Within DFT (LDA), rhombohedral CsGeCl3 in R3m is found to have a depth of absorption at 30.4 nm by TDDFT of 171.7 nm, a depth of absorption at 58.4 nm by TDDFT of 15.0 nm, a reflectance at 30.4 nm by TDDFT of 0.30 %, a reflectance at 58.4 nm by TDDFT of 6.5 % and a depth of absorption at 30.4 nm over that at 58.4 nm of 11.5.
Within DFT-PBEsol, Sc₂Ru in I4/mmm, #139 is found to have a net moment of 0.00 μB per atom.
Y2MgPd2 in P4/mbm was studied in DFT (r2SCAN), where its energy of formation equals -0.78 eV per atom.
Within DFT (r2SCAN), Rh₃Sn₄ in I4₁/a, #88 is found to have a volume of 19.7 Å³ per atom.
Within r2SCAN+rVV10, zhangpeishanite (BaClF) is found to have a calculated band gap of 5.86 eV.
Na₂HgPb in Cmcm, #63 was studied in DFT (r2SCAN), where its net moment equals 0.00 μB per atom.
KAg₄Sb₂ in R3̄m, #166 was studied in DFT (r2SCAN), where its volume equals 25.2 Å³ per atom.
Sr₂Ca₂Hg in I4/mmm, #139 was studied in DFT (r2SCAN), where its energy of formation equals -0.24 eV per atom.
Within DFT (r2SCAN), Yb₂RhH₆ in Fm3̄m, #225 is found to have an energy of formation of -0.63 eV per atom.
D019 Ti₃In in P6₃/mmc, #194 was studied in anisotropic Eliashberg theory in r2SCAN, where its superconducting temperature by anisotropic Eliashberg theory in r2SCAN equals 0.0 K.
Yb₂RhCu₃ in R3̄m, #166 was studied in PBEsol, Reuss's bound at 300 K, where its Reuss bulk modulus at 300 K by PBEsol equals 102 GPa.
Sr(OH)₂ in P3̄m1, #164 was studied in optB86b-vdW, where its density equals 3.19 g/cm³ and its energy above competing phases equals 15 meV/atom.
Within DFT (r2SCAN), LiYFeH₆ in F4̄3m, #216 is found to have a net moment of 0.00 μB per atom.
Within r2SCAN+D4, at 0 K, by one route, AgBiSeS in Pmn21 is found to have a spontaneous polarisation of 38.1 μC/cm².
Within PBE0, MgGa₂N₂ in R3̄m, #166 is found to have a calculated least direct gap of 3.43 eV and a density of 5.48 g/cm³.
Within DFT (r2SCAN), Co₂GeSi in P2₁, #4 is found to have a Fermi velocity of 1.45 10⁵ m/s.
RbRhAs in P4/nmm, #129 was studied in vdW-DF3-opt2, where its energy of formation equals -0.50 eV per atom.
Within DFT (r2SCAN), NbP in I4₁md, #109 is found to have a mean absorption of a small sphere in water from 400 to 700 nm of 10.5 μm² per μm³.
La₃Co in Immm, #71 was studied in r2SCAN+rVV10, where its net moment equals 0.00 μB per atom.
CsLaHg₂Cd₂ in P3̄m1, #164 was studied in DFT (r2SCAN), where its volume equals 34.0 Å³ per atom.
Within DFT (r2SCAN), KBaPd4Bi4 in P4mm is found to have a density of 9.06 g/cm³, an energy above competing phases of 19 meV/atom, a cohesive energy of 3.36 eV/atom and a states at Fermi level of 0.47 per eV per atom.
LaTh in Fd-3m was studied in r2SCAN+rVV10, where its energy of formation equals 0.04 eV per atom.
Experiment gives RbAu (Pm-3m) a volume of 34.64 Å³/atom (diffraction). Within DFT (r2SCAN), RbAu in P1̄, #2 is found to have a volume of 33.7 Å³ per atom.
Tl2HgHfSe4 in C2/c was studied in DFT (r2SCAN), where its net moment equals 0.00 μB per atom.
Within r2SCAN+rVV10, PtGa2 in Cmce is found to have an energy of formation of -0.56 eV per atom.
Within an independent-particle absorption spectrum (r2SCAN+D4, shifted to HSE06's gap), UO₂Br₂ in Cmmm, #65 (remark: by direct transitions alone, 0.25 eV above the indirect gap) is found to have a photon energy at which absorption reaches 1 per μm of 3.30 eV.
Cs₃PdH₃ in P4/mmm, #123 was studied in hybrid DFT (HSE06), where its calculated band gap equals 1.90 eV.
TiSe3 in P21/m was studied in r2SCAN+D4, where its volume equals 22.0 Å³ per atom.
Within DFT (r2SCAN), δ-Pd2Al3 in P-3m1 is found to have a volume of 16.0 Å³ per atom.
Ca₃SnH₂ in Cmcm, #63 was studied in DFT (r2SCAN), where its calculated Kane energy of the transition across the least direct gap equals 0.00 eV.
Within DFT (r2SCAN), Na₅CaGeSb in P6̄m2, #187 is found to have a calculated least direct gap of 0.42 eV.
Within DFT (r2SCAN), LaMg2Al in F-43m is found to have a volume of 24.3 Å³ per atom.